DFT results

Rb2Te3 in Immm; r2SCAN; calculated density 4.56 g/cc; formation energy with respect to competing phases 7 meV atom⁻¹; E$_{coh}$ per atom 2.53 eV/atom
AgO in P21/c; r2SCAN; bulk elastic modulus 76 GPa
Zn$_2$PdO$_4$ in No. 74; r2SCAN; calculated density 6.50 g/cc; E$_{coh}$ per atom 3.79 eV/atom
Na$_2$CuFeO$_4$ in No. 166, pH: 13; a Pourbaix diagram (r2SCAN+U, with tabulated energies of ions and oxides); Gibbs free energy relative to the stable Pourbaix phases at 1.5 V and pH 13 0.15 eV/atom; proportion of atoms other than O and H forming aqueous or gaseous species at 1.5 V and pH 13 50 %; volume of oxygen-bearing solid decomposition products relative to the original volume at 1.5 V and pH 13 0.6
Li$_2$CaTiO$_4$ in No. 31; r2SCAN; net spin moment 0.00 μB/atom
LaMn2Ge2 in I4/mmm; r2SCAN; first-step gravimetric N$_2$ capacity 3.6 %
Mn$_2$FeBe$_3$ in No. 8; r2SCAN; net spin moment 0.00 μB/atom
Hg$_3$Cl$_2$ in No. 205; r2SCAN+rVV10; net spin moment 0.00 μB/atom